MnSiN2 (Pna21): calculated and measured properties

Volume. Calculations give 11.13 Å³/atom with PET-OMat-S (machine-learned potential), 10.73 Å³/atom with PBE, 11.09 Å³/atom with MACE-MPA-0 (machine-learned potential), 10.79 Å³/atom with HSE06, 11.12 Å³/atom with CHGNet 0.3.0 (machine-learned potential), 11.14 Å³/atom with SevenNet-0 (machine-learned potential), 10.7 Å³/atom with r2SCAN and 10.38 Å³/atom with PBEsol. Experiment gives 10.89 Å³/atom (diffraction) and 10.83 Å³/atom (diffraction).

Band gap. Calculations give 2.56 eV with mBJ, 1.70 eV with revPBE, 3.87 eV with HSE06, 1.42 eV with LDA, 1.32 eV with PBEsol, 3.71 eV with HSE03, 2.87 eV with PBE+U, 3.81 eV with GW (G0W0@r2SCAN), 2.81 eV with LAK, 4.68 eV with PBE0, 1.60 eV with RPBE, 1.50 eV with PBE and 2.48 eV with r2SCAN. Measurements give 3.5 eV (powder, diffuse reflectance).

Néel temperature. Calculations give 529 K with r2SCAN. Measurements give 490 K and 443 K (by magnetic susceptibility, on a polycrystal).

Density. Calculations give 4.287 g/cm³ with PBE, 4.441 g/cm³ with PBEsol, 4.27 g/cm³ with HSE06 and 4.31 g/cm³ with r2SCAN. Measurements give 4.22 g/cm³ (β-NaFeO2 type, directly measured, not X-ray).